First-principles data

Crystal & Symmetry & System & Functional & Remark & Result & observed \\
\hline
tetragonal ScCu2Ga & P4/mmm & - & rev-vdW-DF2 & - & volume 15.6 Å³ per atom & ScCu2Ga (Fm-3m): volume = 14.59 Å³/atom (diffraction) \\
hexagonal CsBC & P63/mmc & - & LDA & doubtful: it includes the strain energy of another functional's geometry & formation energy 0.55 eV per atom & - \\
rock-salt ScN & Fm-3m & -3% biaxial strain in the (110) plane & OFR2 & - & volume 10.8 Å³ per atom & unstrained ScN (Fm-3m): volume = 11.46 Å³/atom (diffraction) \\
tetragonal ordered Cd0.8Mg0.2Se & I-4m2 & - & PET-OMAD-S (machine-learned potential) & - & shear modulus (Hill average) 13.97 GPa; Young's modulus (Hill average) 38.31 GPa; elastic constant C11 73.05 GPa; elastic constant C12 32.30 GPa; elastic constant C13 44.31 GPa; elastic constant C33 59.21 GPa & - \\
cubic dicalcium germanide & Fm-3m & - & r2SCAN+D3(BJ) & - & volume 30.3 Å³ per atom & Ca2Ge (P63mc): volume = 31.39 Å³/atom (diffraction) \\
In2S3 & C2/m & +2% biaxial strain in the (001) plane & AM05 & - & theoretical smallest direct gap 1.004 eV & unstrained In2S3 (β, I41/amd): smallest direct gap = 2.0 eV (300 K, optical) \\
tetragonal ordered In0.8Al0.2As & I-4m2 & - & HSE06 & - & theoretical band gap 0.75 eV & - \\
orthorhombic K2AuBr3Cl & Amm2 & - & PBEsol & - & formation energy -1.21 eV per atom & - \\
L12 CoPt3 & - & - & LDA & without LO-TO splitting & highest zone-center phonon frequency 211 cm⁻¹ & - \\
tetragonal RbNa2NbO4 & I-42m & - & r²SCAN & without LO-TO splitting & highest zone-center phonon frequency 809 cm⁻¹ & - \\
rhombohedral Fr4ZnAsP & R3m & - & r²SCAN & - & volume 46.8 Å³ per atom & - \\
orthorhombic Ga4NAs3 & Amm2 & - & GFN1-xTB (tight binding) & - & lowest optical phonon at the zone centre (negative if imaginary) 44.11 cm⁻¹ & - \\
cubic BaSrScAsO6 & F-43m & - & MS-B86bl & - & mean electron effective mass 0.57 electron masses & - \\
Hf2TaCN & R3m & on the lattice of Hf2ZrCN & r²SCAN & - & mean distance to the nearest neighbour 2.294 Å; mean distance from the Ta site to its 3 nearest neighbours 2.260 Å & - \\
orthorhombic NbWV2Si4 & Pmm2 & on the lattice of NbWTi2Si4 & HISS & - & theoretical band gap 0.00 eV & - \\
trigonal KLiCdO2 & P3m1 & - & PBEsol & - & lowest optical phonon at the zone centre (negative if imaginary) 99.75 cm⁻¹ & - \\
rhombohedral ordered HgS0.75Se0.25 & R3m & - & r²SCAN & - & volume 26.9 Å³ per atom & - \\
orthorhombic ordered ScSi0.5Ge0.5 & Amm2 & - & PET-OMAD-S (machine-learned potential) & without LO-TO splitting & highest zone-center phonon frequency 340 cm⁻¹ & - \\
tetragonal YLaRu2Sn2 & P4mm & - & PBEsol & - & bulk modulus 81 GPa & - \\
rhombohedral CdGa2SiO6 & R3 & - & optB88-vdW & - & theoretical band gap 1.86 eV & - \\
cubic BaSrOsH6 & F-43m & - & r2SCAN+D3(BJ)-ATM & - & hole mass (harmonic mean over directions) 3.942 m_e; highest zone-centre vibration of the computed cell 1884 cm⁻¹; energy of mixing from Ba2OsH6 and Sr2OsH6 in the Fm-3m structure 14.99 meV/atom & - \\
hexagonal BaIr & P63/mmc & - & r²SCAN & doubtful & resistivity times mean free path, ρλ (in the basal plane) 80.94 10⁻¹⁶ Ω m² & - \\
NiLi & Pm-3m & - & r²SCAN & - & density 5.061 g/cm³; mean distance to the nearest neighbour 2.409 Å; lattice constant a 2.782 Å; mean distance from the Ni site to its 8 nearest neighbours 2.409 Å & - \\
tetragonal Rb2GeF4Br2 & I4/mmm & +1.5% biaxial strain in the (100) plane & PET-MAD-S 1.6+D3(BJ) (machine-learned potential) & - & energy relative to the unstrained cell 1.285 meV/atom; mean in-plane stress, positive in tension 0.554 GPa & - \\
rhombohedral cadmium titanate & R3c & - & G0W0+BSE & - & binding energy of the lowest direct exciton 0.471 eV; energy of the lowest bright exciton 3.936 eV; refractive index at 589 nm with excitons 2.396 & - \\
Au2Sn3In & P-6m2 & - & SOGGA & - & density of states within about 0.2 eV of the Fermi level 0.461 states/eV per atom & - \\
tetragonal TiZn2Sb & P4/mmm & - & BLYP & - & volume 18.9 Å³ per atom & - \\
cubic MgTiCu4 & F-43m & - & HSE06 & without LO-TO splitting & highest zone-center phonon frequency 324 cm⁻¹ & - \\
trigonal SnInPSe & P3m1 & - & HSE06+D3(BJ) & - & theoretical smallest direct gap 0.721 eV & - \\
ZrVNi2Ge4 & P4mm & on the lattice of ZrTiNi2Ge4 & r²SCAN & - & net magnetic moment 0.23 μB per atom & - \\
trigonal CsNaPH & P3m1 & at 1 GPa & SG4 & without LO-TO splitting & highest zone-center phonon frequency 2174 cm⁻¹ & - \\
rhombohedral Cu4SiP & R-3m & - & LDA & - & theoretical band gap 0.00 eV & - \\